HSE06@PBE predicts that trigonal indium gallium aluminum phosphide In2GaAlP4(11-20) surface [P3m1] (4.0 Å thick layer) has an electron affinity of 3.4 eV.
PBE0@PBE gives the (110) facet of cubic MgO (magnesium monoxide) [Fm-3m] (4.5 Å thick layer) an electron affinity of 2.5 eV. When MgO (rocksalt, Fm-3m) is measured, the electron affinity is 0.85 eV (300 K).
TPSS predicts that an ultrathin sheet of Br5I3Mg4 has an electron affinity of 2.4 eV.
HSE06@PBE gives an ultrathin sheet of trigonal indium gallium selenide InGaSe2 [P-3m1] (1-layer slab) (remark: doubtful) an electron affinity of 4.1 eV.
r²SCAN predicts that an ultrathin sheet of β-indium(II) selenide (2 ML) has an electron affinity of 4.4 eV. In the lab, InSe (layered, R3m) shows an electron affinity of 4.45 eV (few layers).
HSE06 predicts that orthorhombic magnesium zinc oxide MgZn2O3(010) surface [Imm2] (14.7 Å thick layer) has an electron affinity of 3.9 eV.
LDA predicts that a sheet of 3R-MoS2 [R3m] (1 layer) has an electron affinity of 4.3 eV. Measurements on MoS2 (P63/mmc) find an electron affinity of 4 eV.
HSE06@PBE gives zinc-blende carborundum(110) surface (H-terminated 10.8 Å slab) an electron affinity of 2.9 eV.
PBE gives rock-salt caesium iodide(001) surface (11.7 Å thick layer) an electron affinity of 1.0 eV. Measurements on CsI (Pm-3m) find an electron affinity of 0.1 eV.
rVV10 predicts that an ultrathin sheet of rhombohedral PbBr2 (plumbous bromide) [R-3m] (1-layer slab) has an electron affinity of 4.5 eV.
WC gives the (11-20) surface of GaAlP2 [R3m] (9.7 Å film) an electron affinity of 4.4 eV.
HSEsol gives rhombohedral Al2CS(11-20) surface [R3m] (6.9 Å thick layer) an electron affinity of 3.5 eV.
HSE06@PBE gives Ge substituting for In in a sheet of BiInS3 (1 in 7) (remark: doubtful) an electron affinity of 5.2 eV.
r²SCAN predicts that trigonal Ge2Si(11-20) surface [P3m1] (H-terminated 5.9 Å slab) has an electron affinity of 3.1 eV.
rev-vdW-DF2 gives a sheet of 6R-PbI2 [R-3m] (1 layer) an electron affinity of 4.0 eV.
PBE0 predicts that an ultrathin sheet of 3R-tungsten(IV) sulfide [R3m] (3 ML) (remark: doubtful) has an electron affinity of 3.4 eV.
PBEsol+D3(BJ) predicts that rhombohedral AlBN2(11-20) surface [R3m] (5.7 Å thick layer) has an electron affinity of 2.7 eV.
r2SCAN+rVV10 gives an ultrathin sheet of rhombohedral BiSbSnTe4 [R3m] (2 ML) (remark: doubtful) an electron affinity of 4.3 eV.
LDA gives a sheet of W2SSe3 [C2/m] (1 layer) (remark: doubtful) an electron affinity of 3.7 eV.
PBE gives an ultrathin sheet of trigonal SSeW [P3m1] (1-layer slab) (remark: doubtful) an electron affinity of 3.9 eV.
LDA gives rhombohedral BeS3SeZn3(11-20) surface [R3m] (3.8 Å thick layer) an electron affinity of 2.8 eV.
rVV10 gives the (010) facet of monoclinic SiO2 (silicon(IV) oxide) [Cc] (13.1 Å thick layer) an electron affinity of 5.1 eV. Experimentally, SiO2 (phase not stated) has an electron affinity of 0.9 eV.
PBEsol gives the (11-20) surface of CdAs2O6 [P-31m] (7.3 Å film) an electron affinity of 6.1 eV.
r²SCAN predicts that a sheet of TlI [Cmcm] (2 layers) has an electron affinity of 2.6 eV. As measured, TlI (Cmcm) has an electron affinity of 3 eV (p-type).